DFT (r2SCAN) gives Al4SiC4 [Pnma] a volume of 11.2 Å³/atom. When Al4SiC4 (P63mc) is measured, the volume is 11.20 Å³/atom (298 K, diffraction).
r2SCANh gives Sr4Sn3O10 [Cmce] a volume of 15.1 Å³/atom.
r2SCAN+U gives VB2O4 [Pbcn] a volume of 10.1 Å³/atom.
DFT (r2SCAN) gives strontium ruthenium oxide (Sr3RuO6) [P21/c] a volume of 14.6 Å³/atom.
DFT (r2SCAN) predicts that Ba3AlP3 [Cmce] has a volume of 30.7 Å³/atom. In the lab, it shows a volume of 30.23 Å³/atom (200 K, diffraction).
r2SCAN+rVV10 predicts that ordered Cd0.8Zn0.2S [R3m] has a volume of 23.9 Å³/atom.
r2SCAN+rVV10 predicts that calcium zinc oxide (CaZn2O3) [Imm2] has a volume of 13.2 Å³/atom.
DFT (r2SCAN) predicts that erbium titanium silicide (ErTiSi) [P4/nmm] has a volume of 20.1 Å³/atom.
DFT (r2SCAN) gives scandium nickel phosphide (ScNi5P2) [Immm] a volume of 12.1 Å³/atom.
DFT (r2SCAN) predicts that ordered In1.5Al0.5F3 [Immm] has a volume of 17.8 Å³/atom.
DFT (r2SCAN) predicts that CoGeAs [P21/c] has a volume of 15.1 Å³/atom.
DFT (r2SCAN) predicts that face-centered cubic nickel (spin-restricted) has a volume of 10.4 Å³/atom. Measurements on Ni (Fm-3m) find a volume of 10.94 Å³/atom (diffraction).